DFT results

Q: What does r2SCAN give for ordered AlP$_{0.25}$As$_{0.75}$ [P$\bar{4}$m2, No. 115]?
A: The lowest zone-centre optic mode frequency (negative when imaginary) is 90.06 cm⁻¹.

As measured, InSe (R3m) has a formation enthalpy of -118 kJ/mol (powder, 298 K, standard enthalpy from Barin's thermochemical tables).
Q: What does PET-OMat-S (machine-learned potential) give for rhombohedral InSe (remark: doubtful: it includes the strain energy of another functional's geometry)?
A: The formation enthalpy is -0.51 eV/atom.

Q: What does PET-MAD-S 1.6 (machine-learned potential) give for In2AlNAs2 [P3m1]?
A: The elastic constant C$_{44}$ is 28.62 GPa.

Measurements on SrHfO3 (perovskite) find a density of 7.74 g/cm³ (from unit-cell volume).
Q: What does r2SCAN give for SrHfO3 [Cmcm]?
A: The a-axis length is 8.114 Å, the b-axis lattice constant is 8.215 Å, the lattice parameter c is 8.155 Å, the theoretical density is 7.677 g cm⁻³, the mean nearest-neighbour distance is 2.180 Å and the shortest interatomic distance involving Hf is 2.069 Å.

In experiments on MgCO3 (R-3c), the formation enthalpy is -1095.8 kJ/mol (magnesite, 298.15 K).
Task: estimate the MACE-MPA-0 (machine-learned potential) result for calcite-type MgCO$_3$.
Answer: formation enthalpy -2.22 eV/atom

Task: estimate the PBE result for NbTaV2O8 [Pm] (+1.5% biaxial strain in the (001) plane, other dimensions held).
Answer: density of states within about 0.4 eV of the Fermi energy 0.389 states/eV per atom, spin polarization ratio near the Fermi energy 77.53 %, largest local spin magnetic moment μ$_{spin}$ 1.823 μB, strain energy 5.913 meV/atom and mean biaxial stress (tension positive) 5.757 GPa

Q: What does vdW-DF-C09 give for Ta$_5$MoN$_6$ [P$\bar{6}$m2, No. 187] (+2.4% biaxial strain in the (0001) plane)?
A: The density of states within about 0.4 eV of the Fermi energy is 0.164 states/eV per atom, the strain energy is 28.92 meV/atom and the mean biaxial stress (tension positive) is 17.54 GPa.

Q: What does GFN1-xTB (tight binding) give for ordered MoS$_{0.75}$Se$_{1.25}$ [P3m1, No. 156] (P3m1 order with 30% unlike pairs) (remark: doubtful: it relaxed to a cell whose proportions differ from the given one's by over 8%)?
A: The configurational energy relative to the ordered P3m1 structure containing 15% unlike pairs is -9.745 meV/atom.

Task: estimate the r2SCAN result for hcp Li (+3.6% biaxial strain in the (11-20) plane).
Answer: lowest zone-centre optic mode frequency (negative when imaginary) 91.87 cm⁻¹

Q: What does LDA give for GeSi$_3$C$_3$Sn [Pm, No. 6] (at 5 GPa)?
A: The distance from C to its farthest first-shell neighbor is 1.926 Å and the volume change is -3.097 %.

Measurements on MnAl2O4 (Fd-3m) find a density of 4.031 g/cm³ (spinel, X-ray density) and a = 8.258 Å (galaxite, spinel, 298 K, X-ray diffraction).
Task: estimate the PBEsol result for galaxite (MnAl$_2$O$_4$) (remark: not the ground state).
Answer: theoretical density 4.176 g cm⁻³, mean nearest-neighbour distance 1.938 Å, a-axis length 8.194 Å and average of the 6 shortest interatomic distances from the Al site 1.928 Å

Q: What does HSE06 give for TiSi$_2$O$_6$ [C222, No. 21]?
A: The theoretical lowest direct band-gap energy E$_{dir}$ is 6.048 eV.

Task: estimate the PBE result for LiBiGe$_2$O$_6$ [P4/mmm, No. 123].
Answer: lowest zone-centre optic mode frequency (negative when imaginary) -226.3 cm⁻¹

Q: What does PBEsol give for AgCuCl$_2$ [P3m1, No. 156]?
A: The lowest zone-centre optic mode frequency (negative when imaginary) is 21.97 cm⁻¹.

Q: What does PET-MAD-S 1.6+D3(BJ) (machine-learned potential) give for ordered WS$_{0.75}$Se$_{1.25}$ [P3m1, No. 156] (+1% biaxial strain in the (0001) plane)?
A: The V/N is 20.0 Å³ per atom.

Measurements on Na2S (Fm-3m) find a volume of 23.39 Å³/atom (diffraction).
Q: What does LDA give for Na$_2$S [P6$_3$/mmc, No. 194]?
A: The V/N is 18.9 Å³ per atom.

Task: estimate the PBEsol result for SnWS$_4$ [P$\bar{6}$m2, No. 187].
Answer: theoretical E$_g$ 0.00 eV

Measurements on unstrained Sb2Se3 (Pnma) find an electron mass of 2.2 m_e.
Q: What does PBE+D3(BJ) give for Sb2Se3 [Pnma] (-1.5% uniaxial strain along [001]) (remark: doubtful: the k-points may have missed a band edge, or a crossing of bands)?
A: The m$_e$* is 0.22 m_0.

Task: estimate the PBE result for ordered W$_{0.2}$Mo$_{0.8}$ [I4/m, No. 87] (+1% biaxial strain in the (100) plane).
Answer: density of states within about 0.2 eV of the Fermi energy 0.571 states/eV per atom

Task: estimate the HSE06@PBE result for ordered In$_{0.5}$Al$_{0.5}$Se$_{0.5}$Te$_{0.5}$ [P3m1, No. 156] (+0.8% biaxial strain in the (0001) plane).
Answer: theoretical lowest direct band-gap energy E$_{dir}$ 1.003 eV

Q: What does Stillinger-Weber (force field) give for a 2D slab of ordered MoS$_{0.5}$Se$_{1.5}$ (+4% uniaxial strain along a shortest lattice vector)?
A: The lowest zone-centre optic mode frequency (negative when imaginary) is 124.2 cm⁻¹.

Experimentally, InN (wurtzite, P63mc) at ambient pressure has a band gap of 0.7 eV (298 K, approximate).
Q: What does HSE06 give for w-InN (at 4.5 GPa)?
A: The theoretical E$_g$ is 0.86 eV.

Q: What does PBE give for KLi$_6$BiO$_6$ [R$\bar{3}$m, No. 166] (+1.5% uniaxial strain along [1-100])?
A: The average transverse strain is -0.418 %.

Task: estimate the MACE-MPA-0 (machine-learned potential) result for Ga2Al2GeO8 [C2/m].
Answer: formation enthalpy -2.40 eV/atom

Measurements on LaAlO3 (perovskite, R-3c) find a formation enthalpy of -1801.6 kJ/mol (298 K).
Task: estimate the r2SCAN result for LaAlO$_3$ [Imma, No. 74].
Answer: formation enthalpy -3.69 eV/atom

Q: What does LDA give for BeZnSnGeP4 [No. 82] (+0.75% [001]/[110] shear strain)?
A: The m$_e$* is 0.42 m_0.

Q: What does revTPSS give for AgCrS2 [R3m]?
A: The theoretical E$_g$ is 0.79 eV.

Task: estimate the PBEsol result for Ta$_3$AlC$_2$ [P6$_3$/mmc, No. 194].
Answer: density of states within about 0.4 eV of the Fermi energy 0.192 states/eV per atom

Q: What does LDA give for GeSb$_2$S$_4$ [R3m, No. 160] (+4.5% uniaxial strain along [11-20], other dimensions held)?
A: The strain energy is 14.10 meV/atom and the σ$_{uniaxial}$ (tensile > 0) is 4.483 GPa.

Task: estimate the LDA result for MnSiSb$_2$ [P3m1, No. 156] (+3% biaxial strain in the (0001) plane, other dimensions held).
Answer: magnetic moment 0.85 μB per atom

Q: What does LDA give for Pd$_2$Si [P6$_3$/mmc, No. 194]?
A: The density of states within about 0.2 eV of the Fermi energy is 0.473 states/eV per atom.

Task: estimate the PBEsol result for 2H delafossite CuInO$_2$ (+1% uniaxial strain along [0001]) (remark: doubtful: the gap is so narrow that the bands may be inverted).
Answer: m$_e$* 0.47 m_0